Calculated properties

RhPt (I4<sub>1</sub>/amd) / HISS (remark: without LO-TO splitting) / highest optical phonon frequency at Γ 226 cm⁻¹
C40 chromium disilicide / LDA (remark: without LO-TO splitting) / highest optical phonon frequency at Γ 486 cm⁻¹; vs expt.: highest zone-centre phonon 456 cm⁻¹ (the highest Raman-active mode, at 295 K, by Raman spectroscopy, on a single crystal)
NaLiMgTe<sub>2</sub> (P3m1) / PBEsol (remark: without LO-TO splitting) / highest optical phonon frequency at Γ 318 cm⁻¹
B<sub>3</sub>N<sub>2</sub>P (I-4m2), at 10 GPa / PBEsol (remark: without LO-TO splitting) / highest optical phonon frequency at Γ 1068 cm⁻¹
Ca<sub>2</sub>Ga<sub>2</sub>In (Immm) / PBEsol (remark: without LO-TO splitting) / highest optical phonon frequency at Γ 206 cm⁻¹
monoclinic KRbS4Sb2 (C2, monoclinic), +1.6% biaxial strain parallel to (001), zero out-of-plane strain / r2SCAN (remark: without LO-TO splitting) / highest optical phonon frequency at Γ 338 cm⁻¹
Nb<sub>3</sub>CuAu<sub>2</sub>Zn<sub>6</sub> (Cmmm), -3.6% uniaxial strain along [010], other dimensions held / r2SCAN (remark: without LO-TO splitting) / highest optical phonon frequency at Γ 253 cm⁻¹
Li2O (Fm-3m), +1.5% uniaxial strain along [001] / r2SCAN+D4 (remark: without LO-TO splitting) / highest optical phonon frequency at Γ 552 cm⁻¹; vs expt.: unstrained Li2O (antifluorite, Fm-3m): highest zone-centre phonon 520 cm⁻¹ (powder, Raman spectroscopy)